Simulation summary

GGA-PBEsol run on orthorhombic Pd5Zr [Cmmm] finished: cell volume per atom = 15 Å3/atom
r²SCAN run on tetragonal Ga2Al2Y [I4/mmm] (remark: doubtful: it relaxed to a cell whose proportions differ from the given one's by over 8%) finished: E_form = -0.3 eV atom⁻¹
GGA-PBEsol run on SnHf3CGe3 [P3m1], on the lattice of SnPb3CGe3 (remark: without LO-TO splitting) finished: highest phonon wavenumber at q = 0 (without LO–TO splitting) = 612 cm-1
HSE run on tetragonal Ga2Se2Te [I41md], biaxial ε∥ = -1.5%, (110) plane finished: cell volume per atom = 29 Å3/atom [measured: unstrained Ga2Se2Te (I41md): volume 28.26 Å³/atom (diffraction)]